We ran revPBE on Si2 Sn1 [P6/mmm] (under 3 GPa) and found that its near-Fermi-level density of states (DOS, window half-width ≈ 0.2 eV) is 0.515 states/eV per atom and its Fermi velocity averaged over the Fermi surface is 12.04 10⁵ m/s.
We ran revPBE on In1 La2 O6 Ti1 [P4/mmm] (remark: doubtful) and found that its near-Fermi-level density of states (DOS, window half-width ≈ 0.2 eV) is 0.468 states/eV per atom.
We ran DFT-PBEsol on CrB [Cmcm] (+2% uniaxial strain along [010]) and found that its near-Fermi-level density of states (DOS, window half-width ≈ 0.2 eV) is 0.674 states/eV per atom, its Fermi velocity averaged over the Fermi surface is 3.379 10⁵ m/s, its E_strained − E_unstrained is 5.285 meV/atom and its uniaxial stress (tension positive) is 10.32 GPa.
We ran WC on C1 Hf1 N1 Ti1 [P3m1] (using the HfZrCN cell parameters) and found that its near-Fermi-level density of states (DOS, window half-width ≈ 0.2 eV) is 0.442 states/eV per atom and its Fermi velocity averaged over the Fermi surface is 3.624 10⁵ m/s.
When As1 Ca1 S1 Y1 [P4/mmm] is calculated with WC, the near-Fermi-level density of states (DOS, window half-width ≈ 0.2 eV) is 0.039 states/eV per atom.
When dimanganese antimonide (Mn₂Sb) [P6̄2m] is calculated with DFT-PBEsol, the near-Fermi-level density of states (DOS, window half-width ≈ 0.2 eV) is 1.018 states/eV per atom, the spin polarization P close to the Fermi level is -63.03 % and the maximum spin magnetic moment on a single atom is 3.088 μ_B. Experimentally, Mn2Sb (P4/nmm) has an ordered moment of 2.13 μB (single crystal, for Mn, single-crystal neutron diffraction extrapolated to 0 K).
We ran RPBE on cubic dipotassium hexabromoosmate (+2% axial strain along [001] at fixed cross-section) and found that its near-Fermi-level density of states (DOS, window half-width ≈ 0.2 eV) is 0.546 states/eV per atom, its spin polarization P close to the Fermi level is -99.21 % and its maximum spin magnetic moment on a single atom is 1.321 μ_B.
When CdZnO2 [P4/nmm] is calculated with rev-vdW-DF2, the near-Fermi-level density of states (DOS, window half-width ≈ 0.2 eV) is 0.180 states/eV per atom.
We ran DFT-PBE on Cu2OSe [P-4m2] (+4.5% shear strain between [100] and [001]) and found that its near-Fermi-level density of states (DOS, window half-width ≈ 0.2 eV) is 0.442 states/eV per atom, its Fermi velocity averaged over the Fermi surface is 4.591 10⁵ m/s, its E_strained − E_unstrained is 0.238 meV/atom and its shear component of the stress tensor is 0.123 GPa.
When As1 B1 In1 Sb1 [R3m] (under 2 GPa) is calculated with DFT-PBEsol, the near-Fermi-level density of states (DOS, window half-width ≈ 0.2 eV) is 0.337 states/eV per atom and the Fermi velocity averaged over the Fermi surface is 9.174 10⁵ m/s.
When hcp Hf [P63/mmc] is calculated with DFT-PBEsol, the near-Fermi-level density of states (DOS, window half-width ≈ 0.2 eV) is 0.795 states/eV per atom, the Fermi velocity averaged over the Fermi surface is 3.948 10⁵ m/s, the ħω_p (directional average) is 4.249 eV, the intraband plasma frequency ωp (E ∥ ab) is 4.162 eV, the Drude plasma energy ħω_p along the c axis is 4.418 eV and the bulk resistivity × MFP, directional mean is 13.64 10⁻¹⁶ Ω m².
When Sc1 Si4 Zr3 [Imm2] is calculated with DFT-PBE, the near-Fermi-level density of states (DOS, window half-width ≈ 0.2 eV) is 0.449 states/eV per atom.
When Al3 In3 Ni4 [P2/m] (+2.4% axial strain along [100] at fixed cross-section) is calculated with DFT-PBE, the near-Fermi-level density of states (DOS, window half-width ≈ 0.2 eV) is 0.313 states/eV per atom and the uniaxial stress (tension positive) is 4.562 GPa.
We ran DFT-PBE on SnGe [P63mc] (remark: doubtful) and found that its near-Fermi-level density of states (DOS, window half-width ≈ 0.2 eV) is 0.037 states/eV per atom.
When thorium hexaboride (ThB₆) [Pm3̄m] (+1.6% (001) biaxial strain) is calculated with r2SCAN+SOC, the near-Fermi-level density of states (DOS, window half-width ≈ 0.2 eV) is 0.216 states/eV per atom, the E_strained − E_unstrained is 8.545 meV/atom and the average in-plane stress (tensile positive) is 8.352 GPa.
When gold monosulfide (AuS) [Fm3̄m] is calculated with DFT-PBEsol, the near-Fermi-level density of states (DOS, window half-width ≈ 0.2 eV) is 0.443 states/eV per atom, the Fermi velocity averaged over the Fermi surface is 10.34 10⁵ m/s and the energy relative to wurtzite is -68.07 meV/atom.
When Re3B [Cmcm] is calculated with DFT (LDA), the near-Fermi-level density of states (DOS, window half-width ≈ 0.2 eV) is 0.557 states/eV per atom.
When GdPtHgMg [F-43m] (at 4.5 GPa) is calculated with PBEsol+U, the near-Fermi-level density of states (DOS, window half-width ≈ 0.2 eV) is 0.556 states/eV per atom, the spin polarization P close to the Fermi level is 0.49 % and the maximum spin magnetic moment on a single atom is 6.926 μ_B.
We ran DFT-PBE on CrMnBi2 [P-3m1] and found that its near-Fermi-level density of states (DOS, window half-width ≈ 0.2 eV) is 0.506 states/eV per atom, its Fermi velocity averaged over the Fermi surface is 5.146 10⁵ m/s, its spin polarization P close to the Fermi level is 27.48 % and its maximum spin magnetic moment on a single atom is 3.664 μ_B.
When indium triphosphide (InP₃) [R3̄m] is calculated with DFT-r2SCAN (remark: doubtful), the near-Fermi-level density of states (DOS, window half-width ≈ 0.2 eV) is 0.098 states/eV per atom.
We ran DFT-r2SCAN on Mo1 Ru9 [P6̄m2] (-0.5% (0001) biaxial strain) and found that its near-Fermi-level density of states (DOS, window half-width ≈ 0.2 eV) is 0.820 states/eV per atom, its E_strained − E_unstrained is 1.507 meV/atom and its average in-plane stress (tensile positive) is -3.465 GPa.
When Ag1 Cu2 Sn1 [F4̄3m] (under 8 GPa) is calculated with r2SCAN+rVV10, the near-Fermi-level density of states (DOS, window half-width ≈ 0.2 eV) is 0.194 states/eV per atom and the Fermi velocity averaged over the Fermi surface is 13.65 10⁵ m/s.
We ran WC on Al2 Cu1 [P3̄m1] (+1% (0001) biaxial strain) and found that its near-Fermi-level density of states (DOS, window half-width ≈ 0.2 eV) is 0.234 states/eV per atom, its Fermi velocity averaged over the Fermi surface is 10.22 10⁵ m/s and its average in-plane stress (tensile positive) is 1.765 GPa.
When In2GaSb3 [P3m1] is calculated with DFT (LDA) (remark: doubtful), the near-Fermi-level density of states (DOS, window half-width ≈ 0.2 eV) is 0.028 states/eV per atom.